Simulation summary

tetragonal VCuCs4F8 (I4/mcm) by PBE+U → maximum local spin moment 2.660 μB
tetragonal ZrTaCN (P4/mmm) by DFT (PBEsol) → D_calc 10.90 g cm⁻³, average distance from each atom to its closest neighbor 2.240 Å, a-axis length 3.168 Å, lattice constant c 4.529 Å, mean distance d_avg of the 6 nearest atoms from the Zr site 2.248 Å
trigonal ordered SnS0.5Se1.5 (P3m1), under biaxial strain of -1.5% in the (0001) plane by PBE+D3(BJ) (remark: doubtful) → orientationally averaged effective hole mass (harmonic average) 0.508 m0
BiNbTe4 (P21/m) by PET-MAD-S 1.6 (machine-learned potential) → volume per atom 32 Å³ per atom
trigonal Cd3S2Se (P-3m1) by MS2 (remark: doubtful: it includes the strain energy of another functional's geometry) → formation enthalpy -0.5 eV atom⁻¹
hexagonal VSeS (P-6m2) by DFT-LDA → density of states N(E) averaged over approximately EF ± 0.4 eV 0.679 states/eV per atom, spin polarisation of the electronic states near the Fermi level -6.90 %, maximum local spin moment 0.513 μB
monoclinic ordered Sn0.25Si0.75O2 (C2/m), +1% (100) biaxial strain, out-of-plane dimension fixed by rigid-ion Morse (force field) → energy relative to the unstrained structure 3.746 meV per atom, average in-plane stress (tensile positive) 6.419 GPa
hexagonal Co3Hf3Ge2Si (P-62m) by DFT-LDA → DOS at the Fermi level 0.808 states/eV per atom
rhombohedral Co3Y (R-3m), under biaxial strain of -2.4% in the (0001) plane by r2SCAN meta-GGA → density of states N(E) averaged over approximately EF ± 0.4 eV 1.012 states/eV per atom, spin polarisation of the electronic states near the Fermi level -64.61 %, maximum local spin moment 1.595 μB; vs experimental value: unstrained Co3Y (R-3m): ordered moment = 0.55 μB (single crystal, for Co, polarised neutron diffraction)
trigonal ordered Cd0.5Zn0.5Te (P3m1) by DFT (PBE) → computed band gap 0.8 eV
tetragonal zirconium diselenide (P42/nmc) by DFT-LDA → computed band gap 0.3 eV; vs experimental value: ZrSe2 (1T, P-3m1): band gap = 1.2 eV
NaTi4BiO8 (R3m) by LAK → magnetization M 0.2 μ_B/atom
Mo2NiCo (P3m1), on the lattice of Mo2RuCo by DFT-LDA → magnetization M 0.2 μ_B/atom
MgZnO2 (P3m1), P3m1 order with 25% unlike pairs by MACE-MPA-0+D3(BJ) (machine-learned potential) → volume per atom 12 Å³ per atom
SnZrS2Se2, nanosheet by MACE-MPA-0 (machine-learned potential) → formation enthalpy -0.9 eV atom⁻¹
Na2PbSnO4 (P-6m2) by revTPSS → volume per atom 16 Å³ per atom
rhombohedral ScIn5N6 (R3) by r2SCAN meta-GGA → conduction-band effective mass 0.13 m0
tetragonal ordered Hf0.75Ti0.25O2 (I-42m) by GLLB-SC → computed band gap 5.7 eV
rutile germanium dioxide (P42/mnm) by DFT (PBEsol) → volume per atom 9 Å³ per atom; vs experimental value: volume = 9.21 Å³/atom (diffraction)
trigonal MoVSe3Te (P3m1), at the lattice parameters of WMoSe3Te by DFT-LDA → magnetization M 0.1 μ_B/atom
NiPd2In (F-43m) by PBE+D2 → volume per atom 15 Å³ per atom
cubic NiPtSi (F-43m) by DFT (PBE) (remark: doubtful: the cell is unstable against strain in DFT) → elastic stiffness constant C11 174.4 GPa, elastic stiffness constant C12 171.5 GPa, elastic stiffness constant C44 -30.23 GPa
Zn4S3Se (P3m1), at 4.5 GPa by CHGNet 0.3.0 (machine-learned potential) → lowest q = 0 optical phonon frequency ν_opt (minus sign if imaginary) 39.06 cm-1
InAlO3 (R32) by HSE06@PBE → computed band gap 4.2 eV